Crystal & Space group & System & Theory & Remark & Volume [A^3/atom] & experiment \\
\hline
Mg3Zn5O8 & Pm & -1% biaxial strain in the (001) plane & GGA-PBE & - & 12.8 & - \\
CrNbSe2 & P-6m2 & -2% biaxial strain in the (10-10) plane & GGA-PBEsol & not the ground state & 19.8 & - \\
Ni (nickel) & Fm-3m & - & GGA-PBE & - & 10.9 & volume = 10.94 Å³/atom (diffraction) \\
Zr3PbBa2O9 & P4/mmm & at 7.5 GPa & PET-MAD-S 1.6 (machine-learned potential) & - & 14.1 & - \\